DFT results

Formula, Space group, System, Functional, Remark, Result, experiment
AlN, F-43m, -1.6% biaxial strain in the (001) plane, DFT-PBE, -, total (electronic + ionic) dielectric constant 8.6, "AlN (F-43m): static permittivity = 8.07 (film, from the ellipsometric dielectric function)"
SrFBr, P4/nmm, on the lattice of SrFCl, LDA (VWN), -, m_h* (harmonic average over directions) 0.943 m0, -
cubic double perovskite Ba2ZnWO6, -, +1.2% strain applied along the [110] axis, HSE06@PBE, -, calculated smallest direct gap 4.923 eV, -
rock-salt MgS, Fm-3m, -, DFT-r2SCAN, -, average volume per atom 17.5 Å³/atom, volume = 17.61 Å³/atom (diffraction)
Hf2Ti2Si3Ge, Pm, -, SevenNet-l3i5 (machine-learned potential), -, minimum optical phonon frequency ω_min at the Γ point (imaginary modes negative) 99.52 cm-1, -
NaCrSe2, R-3m, -, DFT-PBE, -, density 4.584 g/cm3; average nearest-neighbor distance ⟨d_NN⟩ 2.676 Å; a-axis lattice constant 3.778 Å; c 20.48 Å; mean bond length between the Cr site and its 6 nearest neighbours 2.570 Å, "a = 3.71, c = 20.29 Å (NaHF2 type, hexagonal axes)"
FeNiB2, Pmn2_1, shear strain of +2.25% between the [001] and [010] directions, optB88-vdW, doubtful, mean density of states in a window of roughly ±0.2 eV centred on E_F 0.346 states/eV per atom, -
Sr3AsSb, Pm-3m, cell parameters taken from Ca3AsSb, DFT-PBEsol, -, average nearest-neighbor distance ⟨d_NN⟩ 2.937 Å; mean bond length between the Sr site and its 2 nearest neighbours 2.712 Å, -
GaAlO3, Pnma, -, DFT-PBEsol, -, formation enthalpy -2.47 eV atom⁻¹, -
GeInSbS4, I-4m2, -, DFT-PBE, -, formation enthalpy -0.23 eV atom⁻¹, -
GaSe, -, "sheet, +1% uniaxial strain along a shortest lattice vector", DFT-r2SCAN, -, average nearest-neighbor distance ⟨d_NN⟩ 2.452 Å; distance between the outermost atomic planes 4.742 Å; shortest Se nearest-neighbour distance 2.463 Å; distance from Se to its farthest first-shell neighbor 2.471 Å; in-plane lateral strain -0.246 %, -
In2GaSb2As, Imm2, -, DFT-PBEsol, doubtful, "isotropic shear modulus μ (Hill approximation) 24.72 GPa; Hill-averaged Young's modulus 63.43 GPa; ν (Hill average) 0.283; Vickers hardness (empirical model) 3.733 GPa; polycrystalline P-wave velocity 3.803 km/s; speed of sound (shear waves, polycrystal) 2.093 km/s", -
Mg3GeO4, Cm, -, vdW-DF, doubtful: it includes the strain energy of another functional's geometry, formation enthalpy -2.36 eV atom⁻¹, -
Zn2SnO4, Pbam, "+1% biaxial strain in the (001) plane, other dimensions held", DFT-PBEsol, -, m_e* 0.16 m0, unstrained Zn2SnO4 (Fd-3m): electron mass = 0.23 m_e
NaLiNb2O6, R3, "+3% biaxial strain in the (11-20) plane, other dimensions held", DFT-PBEsol, -, total energy per atom referenced to zero strain 9.690 meV atom⁻¹; mean in-plane stress σ_∥ (positive = tensile) 4.189 GPa, -
NaNbN2, R-3m, -, RPBE, -, calculated energy band gap 1.08 eV, -
MgGa2O4, R3m, -, DFT-PBE, -, average volume per atom 10.7 Å³/atom, -
C, -, "sheet, +4.8% uniaxial strain in its plane, at right angles to a shortest lattice vector", PET-OMAD-S (machine-learned potential), without LO-TO splitting, top zone-centre optical mode 1497 cm-1, -
TiPt2Se6, P-3m1, -, GFN1-xTB (tight binding), without LO-TO splitting, top zone-centre optical mode 237 cm-1, -
cubic BaFeO3, Pm-3m, "biaxially strained by +1% in the (001) plane, cell otherwise fixed", DFT-PBE, -, mean density of states in a window of roughly ±0.2 eV centred on E_F 0.230 states/eV per atom; DOS spin polarization near E_F -20.49 %; highest spin moment of any atom 2.872 μB; total energy per atom referenced to zero strain 2.278 meV atom⁻¹; mean in-plane stress σ_∥ (positive = tensile) 2.856 GPa, -
HgBr2, -, two-dimensional (2D) nanosheet, DFT-PBEsol, -, average nearest-neighbor distance ⟨d_NN⟩ 2.643 Å; distance between the outermost atomic planes 3.313 Å; a-axis lattice constant 4.120 Å; mean bond length between the Br site and its 2 nearest neighbours 2.643 Å, -
SnO2, P6_3mc, +4.5% isotropic strain within the (0001) plane, GW (G0W0 from PBE), -, calculated energy band gap 1.08 eV, "SnO2 (phase not stated): band gap = 3.5 eV (approximate value, undoped n-type)"
LiSbTe2, R3m, -, PET-OMat-S (machine-learned potential), -, average volume per atom 37.0 Å³/atom, -
Sn2SeTe3, P3m1, -, DFT-PBE, -, calculated energy band gap 0.00 eV, -